compound; space group; case; functional; remark; result; measured
Ni₄AuCuSn₂; R3̄m; point defect Ni_Sn⁰, 32-atom supercell; LDA; -; density of states within about 0.4 eV of the Fermi level 0.685 states/eV per atom; -
HfZrNi2Al2; P-62m; neutral Ni vacancy (site 3 of 3), 36-atom cell; PBE; -; density of states within about 0.4 eV of the Fermi level 0.540 states/eV per atom; -
half-Heusler MgCuBi; -; -; PBEsol; -; density of states within about 0.4 eV of the Fermi level 0.180 states/eV per atom; -
Mo₆AlSi; Pm3̄; -; LDA; -; density of states within about 0.4 eV of the Fermi level 0.483 states/eV per atom; -
NbSe₂; -; point defect V_Se⁰ in a sheet, with +2.4% equibiaxial in-plane strain applied to a 36-atom cell; optB88-vdW; doubtful; density of states within about 0.4 eV of the Fermi level 0.562 states/eV per atom; -
MoRuCoPtSi₈; P2/m; -; r2SCAN; -; density of states within about 0.4 eV of the Fermi level 0.374 states/eV per atom; -
Sc₃Ta₃Al₂N₂; Amm2; -; rSCAN; -; density of states within about 0.4 eV of the Fermi level 0.503 states/eV per atom; -
TaW2MoS8; Pmm2; Ga substituting for W (site 1 of 2), 1 in 4; PBE+D3(BJ); -; density of states within about 0.4 eV of the Fermi level 0.243 states/eV per atom; -
1T-PtSe₂; P3̄m1; point defect Cl_Se, 1 of 18 replaced; r²SCAN+rVV10; -; density of states within about 0.4 eV of the Fermi level 0.270 states/eV per atom; -
TiTaNb₂N₄; P3m1; point defect C_N (next to 3 Ta and 3 Ti), 25% C doping, +1.5% biaxial strain in the (0001) plane; PBE; -; density of states within about 0.4 eV of the Fermi level 0.336 states/eV per atom; -
anti-CdI2-type Ta₂C; -; point defect P_C, 1 of 9 replaced; rSCAN; -; density of states within about 0.4 eV of the Fermi level 0.286 states/eV per atom; -
AgSe; F4̄3m; -; PBE+D3(BJ); -; density of states within about 0.4 eV of the Fermi level 0.827 states/eV per atom; -
LiAl; R-3m; under +2% of biaxial strain in the (111) plane; PBE; -; density of states within about 0.4 eV of the Fermi level 0.187 states/eV per atom; -
delta-MoN; P63mc; C substituting for N (site 2 of 2), 1 in 16; PBE; -; density of states within about 0.4 eV of the Fermi level 0.426 states/eV per atom; -
Fe₃Co₄Ni₅; Pm; point defect Au_Ni (site 5 of 5), 10% Au-doped; PBEsol; -; "density of states within about 0.4 eV of the Fermi level 0.874 states/eV per atom; spin polarisation near the Fermi level -47.66 %; net spin moment of the cell 33.98 μB; largest spin moment on one atom 2.713 μB"; -
NbMnP; Pnma; -; RPBE; -; "density of states within about 0.4 eV of the Fermi level 0.781 states/eV per atom; spin polarisation near the Fermi level -40.26 %; largest spin moment on one atom 1.289 μB"; ordered moment 1.2 μB (for Mn)
In5GaN3As3; P31m; Sb substituting for As (next to 1 Ga and 3 In), 1 in 9; LDA; -; density of states within about 0.4 eV of the Fermi level 0.247 states/eV per atom; -
NbRu₂Al; Fm3̄m; point defect Ta_Nb, 1 of 8 replaced; PBE; -; density of states within about 0.4 eV of the Fermi level 0.117 states/eV per atom; -
Co₃Cu; P6̄m2; -; PBE; -; "density of states within about 0.4 eV of the Fermi level 0.968 states/eV per atom; spin polarisation near the Fermi level -62.67 %; shear modulus (Hill average) 68.12 GPa; Young's modulus (Hill average) 181.8 GPa; elastic constant C11 285.0 GPa; elastic constant C12 179.4 GPa"; -
Ni₈SnGeSi₆; Amm2; -; WC; -; "density of states within about 0.4 eV of the Fermi level 0.321 states/eV per atom; energy of mixing from Ni4GeSi3 and Ni4SnSi3 in the Pmm2 structure 4.742 meV/atom"; -
Pb₂ZrNbO₆; Fm3̄m; -; r2SCAN; -; "density of states within about 0.4 eV of the Fermi level 0.370 states/eV per atom; highest zone-centre vibration of the computed cell 786.5 cm⁻¹"; -
α-WB(110) surface; -; 4.4 Å thin film; PBE; -; density of states within about 0.4 eV of the Fermi level 0.453 states/eV per atom; -
NbW₂MoS₈; P3m1; point defect V_S⁰ (site 8 of 8), 36-atom supercell; PBE+rVV10L; doubtful; density of states within about 0.4 eV of the Fermi level 0.238 states/eV per atom; -
hcp Mg; -; -; PBEsol; -; density of states within about 0.4 eV of the Fermi level 0.393 states/eV per atom; -
FePtNi6; Fm-3m; -; PBEsol; -; "density of states within about 0.4 eV of the Fermi level 1.196 states/eV per atom; spin polarisation near the Fermi level -53.36 %; largest spin moment on one atom 2.967 μB"; -
TiSnSe₄; P2₁/m; -; r²SCAN+rVV10; doubtful: the average over energy may be far from the value at the Fermi level itself, and can even change the other way; density of states within about 0.4 eV of the Fermi level 0.188 states/eV per atom; -
AlB2-type MgB₂; P6/mmm; point defect Fe_Mg, 1 of 8 replaced; PBE; -; density of states within about 0.4 eV of the Fermi level 0.267 states/eV per atom; -
Mg6SnAs; Amm2; Ag substituting for Mg (next to 10 Mg and 2 Sn), 4.17% Ag; PBEsol; -; density of states within about 0.4 eV of the Fermi level 0.354 states/eV per atom; -
GaAl₅N₅P; P3m1; point defect Cd_Al (site 2 of 5), 1 of 15 replaced; r2SCAN; -; density of states within about 0.4 eV of the Fermi level 0.027 states/eV per atom; -
TaWSSe₃; P3m1; point defect Sb_Ta, 1 of 4 replaced; PBE+D3(BJ); -; density of states within about 0.4 eV of the Fermi level 0.266 states/eV per atom; -
rutile IrO₂; -; point defect V_Ir⁰, 24-atom supercell; LDA; -; density of states within about 0.4 eV of the Fermi level 0.548 states/eV per atom; -
rocksalt ZrN; Fm3̄m; point defect Hf_Zr, 1 of 16 replaced; AM05; -; density of states within about 0.4 eV of the Fermi level 0.309 states/eV per atom; -